{"formula": "willemite-II Si3N4", "case": "+3% biaxial strain in the (001) plane", "xc": "PBEsol", "theoretical density [g/cc]": 3.372, "nearest-neighbor distance averaged over all atoms [Å]": 1.761, "d_min(Si–first shell) [Å]": 1.761, "longest Si bond length in the first coordination shell [Å]": 1.771, "out-of-plane strain ε_⊥ for the (001) orientation [%]": -3.137, "experiment": "unstrained Si3N4 (phase not stated): density 3.1 g/cm³ (bulk)"}
{"formula": "hexagonal WO3", "sg": "P6/mmm", "xc": "r2SCAN", "atomic volume [Å³/atom]": 15.1, "experiment": "volume 14.99 Å³/atom (diffraction)"}
{"formula": "ordered Hf0.2Ti0.8S0.6Se1.4", "sg": "#156", "case": "+1.2% biaxial strain in the (0001) plane", "xc": "r2SCAN+D3(BJ)", "strain-induced change in total energy [meV atom⁻¹]": 2.767, "average in-plane stress (tensile positive) [GPa]": 1.766}
{"formula": "Ti4Hf4CN7", "sg": "#38", "case": "on the lattice of Ti4V4CN7", "xc": "PBEsol", "calculated bandgap [eV]": 0.00}